Ni3Co3Ga2 in Pmmm, +3.6% biaxial strain in the (001) plane | LDA | net magnetic moment μ: 0.63 μB per atom
WCoNi₂Al₄ in P4/mmm | GGA-PBEsol | net magnetic moment μ: 0.10 μB per atom
Fe₃Mn₂PdNi₆ in Pmm2 | HSE12s (remark: doubtful: the cell isn't fully relaxed) | net magnetic moment μ: 2.07 μB per atom
MnCoGe in I4mm | r²SCAN (remark: doubtful: it relaxed to a cell whose proportions differ from the given one's by over 8%) | net magnetic moment μ: 1.80 μB per atom [observed: MnCoGe (Pnma): saturation moment per atom 1.29 μB (polycrystal, 2 K, magnetometry to 7 T)]
NpB₂Ge in R-3m | PBEsol+SOC | net magnetic moment μ: 0.75 μB per atom
AgMnSi in P4/nmm | r²SCAN | net magnetic moment μ: 0.75 μB per atom
C₁₀H₁₄FeN₄O₁₂ in P-1, under an applied pressure of 8 GPa | rVV10 (remark: doubtful: two programs disagree under rVV10) | net magnetic moment μ: 0.10 μB per atom
RuGaCl₆ in R-3, (0001) biaxial strain, ε = +3% | r²SCAN | net magnetic moment μ: 0.12 μB per atom
MgMnRh₂ in Fm-3m | r2SCAN+SOC (remark: not the ground state) | net magnetic moment μ: 1.04 μB per atom
TiWAl₁₀ in P312, (0001) biaxial strain, ε = +0.5% | rVV10 (remark: doubtful) | net magnetic moment μ: 0.01 μB per atom
CuFeO₂ in C2/m, (001) biaxial strain, ε = +2.4% | MS2 | net magnetic moment μ: 0.00 μB per atom [observed: unstrained CuFeO2 (delafossite, rhombohedral, R-3m): saturation moment per atom 1.25 μB (powder, in a saturating field, 8 K, pulsed-field magnetization)]
MnFePtNi in Pmmm, under an applied pressure of 4.5 GPa | TPSS | net magnetic moment μ: 0.00 μB per atom
Ca2RuAu3O6 in C2/m | GGA-PBEsol | net magnetic moment μ: 0.18 μB per atom
MnCo2Al in P42/mmc | mBEEF | net magnetic moment μ: 1.11 μB per atom [observed: MnCo2Al (B2/L21): saturation moment per atom 1 μB (spontaneous magnetisation at 4.2 or 5 K)]
Sr₂CoPt₃Si₄ in P-4m2 | r²SCAN | net magnetic moment μ: 0.12 μB per atom
NiSbO₂ in C222₁, ferromagnetically ordered | GGA-PBEsol | net magnetic moment μ: 0.26 μB per atom